Calculated properties

Ta₂MoN₃ (tantalum molybdenum nitride) (R32, no. 155), uniaxial strain ∥ [0001]: -1% by HISS (remark: without LO-TO splitting) => highest-frequency Γ mode without LO–TO splitting 624 cm⁻¹
NaLaVO4 (P4/nmm), -0.75% uniaxial strain along [001] by DFT (r2SCAN) (remark: not the ground state) => avg. transverse strain εT 0.272 %
AgAlSe₂ (silver aluminum selenide) (P4₂/m, no. 84) by DFT-LDA => cell volume per atom 26.1 Å^3/atom [experiment: AgAlSe2 (I-42d): volume = 23.83 Å³/atom (diffraction)]
COS (R3m, no. 160) by MACE-MPA-0+D3(BJ) (machine-learned potential) => lowest optical phonon frequency at Γ (imaginary shown as negative) 103.3 cm⁻¹
Au-Cu-Zn-Al compound AuCuZnAl (F4̄3m, no. 216) by DFT (r2SCAN) => ΔEf -0.21 eV/atom
RhB (rhodium boride) (P6₃/mmc, no. 194) by hybrid DFT (HSE06) => cell volume per atom 10.0 Å^3/atom
LaRhGe (lanthanum rhodium germanide) (I4₁md, no. 109) by DFT (PBEsol) => bulk modulus K 106 GPa
RbMgZnBO3Br2 (R3), on the lattice of KMgZnBO3Br2 by hybrid DFT (HSE06) => lowest optical phonon frequency at Γ (imaginary shown as negative) 31.46 cm⁻¹
rhombohedral BaTiO₃ (R3m, no. 160), uniaxial strain ∥ [112̄0]: +1% by DFT (r2SCAN) (remark: doubtful: two programs disagree under PBEsol) => average lattice thermal conductivity at room temperature 5.588 W/(m·K), κL along the c axis at room temperature 5.369 W/(m·K), directionally averaged lattice thermal conductivity at room temperature without isotope scattering 5.609 W/(m·K) [experiment: unstrained BaTiO3 (P4mm): thermal conductivity = 0.048 W/(cm K), or 4.8 W/(m K) (polycrystal, 300 K), thermal conductivity = 4 W/(m K) (along c, 300 K, steady state)]
ZrCoGe (P4/nmm) by DFT (r2SCAN) => cell volume per atom 15.6 Å^3/atom
Cu2FeSiSe4 (Fmm2) by M06-SX => computed VBM–CBM gap 2.20 eV
rhombohedral LaFeO3 (R-3c), at 7.5 GPa by MACE-MPA-0 (machine-learned potential) => cell volume per atom 12.0 Å^3/atom [experiment: LaFeO3 (Pnma) at ambient pressure: volume = 12.10 Å³/atom (50 K, diffraction)]
Ta-Rh-Al compound TaRh₂Al (P4/mmm, no. 123) by WC+SOC => computed VBM–CBM gap 0.00 eV
Ru-Co-Al compound Ru₂CoAl₄ (R3̄m, no. 166), +2% axial strain along [112̄0] at fixed cross-section by DFT (r2SCAN) (remark: without LO-TO splitting) => highest-frequency Γ mode without LO–TO splitting 346 cm⁻¹
Ca-Au-Ag compound CaAuAg (Imma, no. 74), at the lattice parameters of CaRhAg by DFT (r2SCAN) => nearest-neighbor distance averaged over all atoms 2.887 Å, mean Au-site bond distance (CN = 6) 2.736 Å
Cd2SSe (P-4m2), +3% biaxial strain in the (110) plane by PBEsol on HSE06 bands + spin-orbit coupling => isotropic average of the electron mobility at room temperature 530.0 cm2/V·s, 300 K electron mobility averaged within the strain plane 531.4 cm2/V·s, mobility of electrons along the normal to the strained plane at room temperature 527.4 cm2/V·s, directionally averaged hole mobility at room temperature 60.48 cm2/V·s, average hole mobility in the strained plane at room temperature 46.16 cm2/V·s, p-type carrier mobility at room temperature, perpendicular to the plane of applied strain 89.11 cm2/V·s